{"compound": "BaAg2Sn3", "space_group": "P6/mmm", "method": "MACE-MPA-0 (machine-learned potential)", "volume [Å³ per atom]": 27.8}
{"compound": "tetragonal HfGeO4", "space_group": "I4_1/amd", "method": "mBEEF", "volume [Å³ per atom]": 11.5, "experiment": "HfGeO4 (I41/a): volume 10.34 Å³/atom (diffraction)"}
{"compound": "tetragonal SrCaSb", "space_group": "I4/mmm", "system": "at 2 GPa", "method": "LDA+SOC", "volume [Å³ per atom]": 30.4}
{"compound": "orthorhombic ordered PtSe0.5S0.5", "space_group": "Fmmm", "method": "LDA", "volume [Å³ per atom]": 19.3}